Simulation summary

When In6WO12 [R-3] is calculated with r2SCAN+rVV10, harmonic, the r2SCAN frequency of the lowest optical mode at Γ (negative values denote imaginary frequencies) is 94 1/cm, the largest vibrational wavenumber at the Brillouin-zone centre (r2SCAN, LO shift omitted) is 825 1/cm, the lowest cell-doubling phonon frequency (r2SCAN, negative if imaginary) is 54 1/cm, the frequency of the most unstable phonon mode from r2SCAN (negative, or 0 if all modes are stable) is 0 1/cm, the highest phonon frequency calculated with r2SCAN is 827 1/cm and the mode-averaged phonon frequency ω_avg from the r2SCAN meta-GGA is 338 1/cm.
When Sr2Ag2ZrS5 [C2/m] is calculated with r2SCAN, harmonic, the r2SCAN frequency of the lowest optical mode at Γ (negative values denote imaginary frequencies) is 18 1/cm, the largest vibrational wavenumber at the Brillouin-zone centre (r2SCAN, LO shift omitted) is 335 1/cm, the lowest cell-doubling phonon frequency (r2SCAN, negative if imaginary) is 14 1/cm, the frequency of the most unstable phonon mode from r2SCAN (negative, or 0 if all modes are stable) is 0 1/cm, the highest phonon frequency calculated with r2SCAN is 350 1/cm and the mode-averaged phonon frequency ω_avg from the r2SCAN meta-GGA is 159 1/cm.
As measured, CdSe (wurtzite, P63mc) has a zone-centre TO phonon of 165 cm⁻¹ (single crystal, 300 K, average of A1 and E1, unpolarised light, far-infrared reflectivity). We ran r2SCAN, harmonic on B1 cadmium(II) selenide and found that its r2SCAN frequency of the lowest optical mode at Γ (negative values denote imaginary frequencies) is 91 1/cm, its largest vibrational wavenumber at the Brillouin-zone centre (r2SCAN, LO shift omitted) is 91 1/cm, its lowest cell-doubling phonon frequency (r2SCAN, negative if imaginary) is -48 1/cm, its frequency of the most unstable phonon mode from r2SCAN (negative, or 0 if all modes are stable) is -48 1/cm and its highest phonon frequency calculated with r2SCAN is 166 1/cm.
In experiments on Cu3Nb2O8 (P-1), the highest zone-centre phonon is 886 cm⁻¹ (powder, 295 K, Raman). We ran harmonic phonons (r2SCAN, with PBEsol+U's Born charges) on Cu3Nb2O8 [P-1] and found that its r2SCAN frequency of the lowest optical mode at Γ (negative values denote imaginary frequencies) is 108 1/cm, its largest vibrational wavenumber at the Brillouin-zone centre (r2SCAN, LO shift omitted) is 796 1/cm, its lowest cell-doubling phonon frequency (r2SCAN, negative if imaginary) is 70 1/cm, its frequency of the most unstable phonon mode from r2SCAN (negative, or 0 if all modes are stable) is 0 1/cm, its highest phonon frequency calculated with r2SCAN is 844 1/cm and its mode-averaged phonon frequency ω_avg from the r2SCAN meta-GGA is 354 1/cm.
We ran r2SCAN, harmonic on ordered AgGaTe0.5S1.5 [C2] and found that its r2SCAN frequency of the lowest optical mode at Γ (negative values denote imaginary frequencies) is 24 1/cm, its largest vibrational wavenumber at the Brillouin-zone centre (r2SCAN, LO shift omitted) is 343 1/cm, its lowest cell-doubling phonon frequency (r2SCAN, negative if imaginary) is 23 1/cm, its frequency of the most unstable phonon mode from r2SCAN (negative, or 0 if all modes are stable) is 0 1/cm, its highest phonon frequency calculated with r2SCAN is 371 1/cm and its mode-averaged phonon frequency ω_avg from the r2SCAN meta-GGA is 170 1/cm.
When ScAgIn2 [P4/mmm] is calculated with r2SCAN, harmonic, the r2SCAN frequency of the lowest optical mode at Γ (negative values denote imaginary frequencies) is 77 1/cm, the largest vibrational wavenumber at the Brillouin-zone centre (r2SCAN, LO shift omitted) is 220 1/cm, the lowest cell-doubling phonon frequency (r2SCAN, negative if imaginary) is 42 1/cm, the frequency of the most unstable phonon mode from r2SCAN (negative, or 0 if all modes are stable) is 0 1/cm, the highest phonon frequency calculated with r2SCAN is 221 1/cm and the mode-averaged phonon frequency ω_avg from the r2SCAN meta-GGA is 116 1/cm.
When TiGa3 [Pm-3m] is calculated with r2SCAN, harmonic, the r2SCAN frequency of the lowest optical mode at Γ (negative values denote imaginary frequencies) is 146 1/cm, the largest vibrational wavenumber at the Brillouin-zone centre (r2SCAN, LO shift omitted) is 250 1/cm, the lowest cell-doubling phonon frequency (r2SCAN, negative if imaginary) is 82 1/cm, the frequency of the most unstable phonon mode from r2SCAN (negative, or 0 if all modes are stable) is 0 1/cm, the highest phonon frequency calculated with r2SCAN is 258 1/cm and the mode-averaged phonon frequency ω_avg from the r2SCAN meta-GGA is 151 1/cm.
When DyPdCd2 [Cmcm] is calculated with r2SCAN, harmonic, the r2SCAN frequency of the lowest optical mode at Γ (negative values denote imaginary frequencies) is 64 1/cm, the largest vibrational wavenumber at the Brillouin-zone centre (r2SCAN, LO shift omitted) is 163 1/cm, the lowest cell-doubling phonon frequency (r2SCAN, negative if imaginary) is 37 1/cm, the frequency of the most unstable phonon mode from r2SCAN (negative, or 0 if all modes are stable) is 0 1/cm, the highest phonon frequency calculated with r2SCAN is 164 1/cm and the mode-averaged phonon frequency ω_avg from the r2SCAN meta-GGA is 102 1/cm.
When Ba3Mn2O8 [R-3m] is calculated with harmonic phonons (r2SCAN, with PBEsol+U's Born charges), the r2SCAN frequency of the lowest optical mode at Γ (negative values denote imaginary frequencies) is 43 1/cm, the largest vibrational wavenumber at the Brillouin-zone centre (r2SCAN, LO shift omitted) is 845 1/cm, the lowest cell-doubling phonon frequency (r2SCAN, negative if imaginary) is 29 1/cm, the frequency of the most unstable phonon mode from r2SCAN (negative, or 0 if all modes are stable) is 0 1/cm, the highest phonon frequency calculated with r2SCAN is 897 1/cm and the mode-averaged phonon frequency ω_avg from the r2SCAN meta-GGA is 318 1/cm.
When dihafnium nitride [P42/mnm] is calculated with r2SCAN, harmonic, the r2SCAN frequency of the lowest optical mode at Γ (negative values denote imaginary frequencies) is 8 1/cm, the largest vibrational wavenumber at the Brillouin-zone centre (r2SCAN, LO shift omitted) is 562 1/cm, the lowest cell-doubling phonon frequency (r2SCAN, negative if imaginary) is 71 1/cm, the frequency of the most unstable phonon mode from r2SCAN (negative, or 0 if all modes are stable) is 0 1/cm, the highest phonon frequency calculated with r2SCAN is 562 1/cm and the mode-averaged phonon frequency ω_avg from the r2SCAN meta-GGA is 259 1/cm.
We ran r2SCAN, harmonic on B20 ruthenium monosilicide and found that its r2SCAN frequency of the lowest optical mode at Γ (negative values denote imaginary frequencies) is 166 1/cm, its largest vibrational wavenumber at the Brillouin-zone centre (r2SCAN, LO shift omitted) is 446 1/cm, its lowest cell-doubling phonon frequency (r2SCAN, negative if imaginary) is 119 1/cm, its frequency of the most unstable phonon mode from r2SCAN (negative, or 0 if all modes are stable) is 0 1/cm, its highest phonon frequency calculated with r2SCAN is 481 1/cm and its mode-averaged phonon frequency ω_avg from the r2SCAN meta-GGA is 271 1/cm.
When Y3SiN2 [P63/mmc] is calculated with r2SCAN, harmonic, the r2SCAN frequency of the lowest optical mode at Γ (negative values denote imaginary frequencies) is 56 1/cm, the largest vibrational wavenumber at the Brillouin-zone centre (r2SCAN, LO shift omitted) is 487 1/cm, the lowest cell-doubling phonon frequency (r2SCAN, negative if imaginary) is -78 1/cm, the frequency of the most unstable phonon mode from r2SCAN (negative, or 0 if all modes are stable) is -78 1/cm and the highest phonon frequency calculated with r2SCAN is 496 1/cm.